Computed values

monoclinic SnSi₃CGe₃ [#6]
functional: SevenNet-0 (machine-learned potential)
volume per atom: 20.4 Å³ per atom

monoclinic InGa₂P₂Sb [#8]
functional: SG4
volume per atom: 24.4 Å³ per atom

tetragonal Pd₂CuIn [#123]
functional: r²SCAN
volume per atom: 15.3 Å³ per atom

KSbTe2 [R-3m]
functional: PBEsol
volume per atom: 34.5 Å³ per atom

tetragonal Au₄Ag₂ZnCd [#139], uniaxial strain ε = +2% along [110]
functional: PBEsol
volume per atom: 16.8 Å³ per atom

tetragonal SrGaP [#129]
functional: r²SCAN+rVV10
volume per atom: 26.8 Å³ per atom

Ge3Si11 [R3m]
functional: MACE-MPA-0 (machine-learned potential)
volume per atom: 21.0 Å³ per atom

tetragonal K₄GaBr₅ [#79]
functional: HSE06
volume per atom: 36.2 Å³ per atom

MgZnO2 [P4/mmm], +1.5% uniaxial strain along [110]
functional: LDA
volume per atom: 9.2 Å³ per atom

triclinic CuAgAl₂C₂O₂Cl₈ [#1], uniaxial strain ε = +0.75% along [010]
functional: r²SCAN+D3(BJ)
volume per atom: 23.7 Å³ per atom

orthorhombic Ag₂FeSnS₄ [#42]
functional: PET-OMat-S (machine-learned potential)
volume per atom: 23.1 Å³ per atom
observed: Ag2FeSnS4 (I-42m): volume 22.57 Å³/atom (diffraction)

tetragonal BaO₂ [#139], uniaxial strain ε = +1.5% along [110]
functional: LDA
volume per atom: 15.7 Å³ per atom
observed: unstrained BaO2 (I4/mmm): volume 16.33 Å³/atom (diffraction)

rhombohedral InAl₃As₂Sb₂ [#160], (0001) biaxial strain, ε = +1.5%
functional: PET-OMAD-S (machine-learned potential)
volume per atom: 27.9 Å³ per atom

hexagonal YZrCu₂Ga₂ [#187]
functional: r²SCAN+D3(BJ)+SOC
volume per atom: 17.6 Å³ per atom

wurtzite CdSe, under 4 GPa pressure
functional: r²SCAN+D4
volume per atom: 26.9 Å³ per atom
observed: CdSe (P63mc) at ambient pressure: volume 28.05 Å³/atom (diffraction)

NbMo2 [Fd-3m]
functional: HSE06
volume per atom: 16.9 Å³ per atom